ScV2Ga4 (I4/mmm): calculated and measured properties

Lattice constant a
- measured: 6.432 Å (experimental value quoted from Grin et al.)
- calculated, r2SCAN: 6.448 Å

Lattice constant c
- measured: 5.216 Å (experimental value quoted from Grin et al.)
- calculated, r2SCAN: 5.15 Å